Calculated properties

Cu₃AsS₄ [P4̄3m] (uniaxial strain ∥ [001]: +3%) was studied in MS-B86bl, where its DOS within ~0.2 eV of E_F equals 0.321 states/eV per atom, its energy relative to the unstrained structure equals 3.078 meV atom⁻¹ and its longitudinal stress in uniaxial tension (+) or compression (−) equals 1.997 GPa. Within HLE16, Mg₇PbS₆Se₂ [P3m1] (remark: doubtful) is found to have a hole effective mass (harmonic mean over directions) of 6.673 m_e. Within DFT-r2SCAN, Nb₂Ti [Cmcm] ((100) in-plane biaxial strain of +2%, no out-of-plane cell relaxation) is found to have a ⟨d_NN⟩ of 2.738 Å, a shortest Ti–neighbor distance in the first coordination shell of 2.804 Å and a longest Ti bond length in the first coordination shell of 3.342 Å. Within PET-MAD-S 1.6+D3(BJ) (machine-learned potential), Al₃Ga₃Sb₂PAs₃ [Cm] (uniaxial strain ∥ [100]: -1.5%) is found to have a volume per atom of 23.7 Å^3/atom. Within DFT-PBEsol, AgTlO2 [R-3m] (+1.2% biaxial strain in the (11-20) plane) is found to have a DOS within ~0.2 eV of E_F of 0.250 states/eV per atom, an avg. Fermi velocity v_F of 2.367 10⁵ m/s, an energy relative to the unstrained structure of 2.425 meV atom⁻¹ and a direction-averaged in-plane stress σ_ip (positive for tension) of 2.136 GPa. Within HSE06+D3, C4H20Cl6Ir2O6 [P-1] (+3% uniaxial strain along [100]) is found to have a calculated VBM–CBM gap of 3.76 eV. ScZrP2 [P4/mmm] was studied in TPSS, where its DOS within ~0.2 eV of E_F equals 0.336 states/eV per atom and its avg. Fermi velocity v_F equals 7.167 10⁵ m/s. Ta3Cu5 [Cmmm] was studied in DFT (LDA) (remark: doubtful: it includes the strain energy of another functional's geometry), where its ΔE_f equals 0.20 eV atom⁻¹. Within SevenNet-l3i5 (machine-learned potential), Zn₅HgTe₆ [P3m1] is found to have a volume per atom of 30.7 Å^3/atom. Cu3Au-type Pt₃Ti (uniaxial strain ∥ [001]: +0.5%) was studied in MEAM (force field), where its energy relative to the unstrained structure equals 0.193 meV atom⁻¹ and its longitudinal stress in uniaxial tension (+) or compression (−) equals 0.814 GPa. Within DFT (LDA), Ru (ruthenium) is found to have a volume per atom of 13.0 Å^3/atom. As measured, Ru (P63/mmc) has a volume of 13.55 Å³/atom (diffraction). Ir₃Ru₂NiBa₃As₆ [F222] (biaxially strained by -1.2% in the (100) plane) was studied in DFT-HSE06, where its DOS within ~0.4 eV of E_F equals 0.423 states/eV per atom, its energy relative to the unstrained structure equals 3.386 meV atom⁻¹ and its direction-averaged in-plane stress σ_ip (positive for tension) equals -2.214 GPa. WTa₃B₄ [Cm] (ordered Imm2 structure) was studied in SOGGA (remark: doubtful: it includes the strain energy of another functional's geometry), where its ΔE relative to the Cm configuration equals 1.833 meV atom⁻¹. Zr6CrSb2 [P-62m] (-1.5% uniaxial strain along [1-100]) was studied in PBEsol+DMFT, where its maximum PM-phase persistent d-shell moment equals 0.474 μ_B, its maximum short-time (τ = 0) d-shell moment equals 2.091 μ_B and its mass enhancement factor equals 1.088. LaFeO₃ (lanthanum ferrite) [Imma] was studied in PET-OMat-S (machine-learned potential), where its modulus of rigidity (Hill average) equals 71.47 GPa, its E_Hill equals 185.7 GPa, its Hill-averaged Poisson ratio equals 0.299, its longitudinal sound velocity v_l (polycrystalline) equals 6.225 km s⁻¹, its polycrystalline transverse sound velocity equals 3.332 km s⁻¹ and its Θ_D (elastic) equals 477.1 K. In the lab, LaFeO3 (Pnma) shows a Young's modulus of 213 GPa (ceramic). Ga4Se3S [P63mc] (+2.4% uniaxial strain along [1-100], other dimensions held) was studied in DFT-r2SCAN, where its conduction-band effective mass equals 0.17 m_e.